HfZr2SnO8 (space group #25); PBE; electron effective mass 0.46 m0
β-tin Si; PBEsol; density of electronic states g(E) within roughly 0.2 eV on either side of the Fermi level 0.353 states/eV per atom; average band velocity magnitude at EF 12.63 10⁵ m/s
IrCo (space group #166); LDA (remark: not the ground state); density of electronic states g(E) within roughly 0.2 eV on either side of the Fermi level 1.488 states/eV per atom; average band velocity magnitude at EF 3.793 10⁵ m/s; spin polarization near the Fermi level -3.98 %; largest local spin magnetic moment μ_spin 1.273 μB
Fe2CoNi2 (space group I4mm); PBEsol; lattice parameter along the a axis 2.455 Å; length of lattice vector c 17.77 Å; density ρ 8.937 g/cm^3; average nearest-neighbor distance 2.451 Å
Pb2ZrTiO6 (space group #8); MACE-MPA-0+D3(BJ) (machine-learned potential); frequency of the lowest Γ-point optical mode (negative values denote imaginary frequencies) 26.40 1/cm
InBP2 (space group #156); r2SCAN; frequency of the lowest Γ-point optical mode (negative values denote imaginary frequencies) 88.69 1/cm
HgMn3Te4 (space group P-3m1), spins alternating (10-10) planes; PBE; density ρ 7.025 g/cm^3; average nearest-neighbor distance 2.820 Å
TiSi (space group Cmmm), at 7.5 GPa; PET-OMat-S (machine-learned potential); volume per atom 13.8 Å³/atom
CuAu-ordered GaAs0.5Sb0.5 (space group #115), +2.4% biaxial strain in the (001) plane, other dimensions held; MACE-MPA-0 (machine-learned potential) (remark: without LO-TO splitting); maximum zone-center phonon frequency (no LO-TO splitting) 212 1/cm
ordered Ga0.75Al0.25N (space group #8), +2.4% uniaxial strain along [001], other dimensions held; PET-OMAD-S (machine-learned potential); strain energy 6.657 meV atom⁻¹; stress along the uniaxial loading direction (positive for tension) 7.794 GPa
RhCuAl4 (space group #65), at 15 GPa; r2SCAN; maximum distance from Al to its first-shell neighbors 2.881 Å; relative volume variation -9.726 %
Ag; PW91 (remark: doubtful); density of electronic states g(E) within roughly 0.2 eV on either side of the Fermi level 0.274 states/eV per atom
Sn3Zn2O5 (space group #166); PBEsol; calculated energy band gap 0.00 eV
BAlP2 (space group #115); LDA; volume per atom 15.4 Å³/atom
cubic LuH2, -1% biaxial strain in the (111) plane; PBEsol (remark: without LO-TO splitting); maximum zone-center phonon frequency (no LO-TO splitting) 1228 1/cm; vs experiment: unstrained LuH2 (Fm-3m): highest zone-centre phonon = 1200 cm⁻¹ (powder, Raman spectroscopy)
InBr (space group #63); HSE06@PBE; calculated energy band gap 1.52 eV; vs experiment: band gap = 2.13 eV (an indirect exciton gap, at 2 K, by wavelength-modulated absorption, on a single crystal)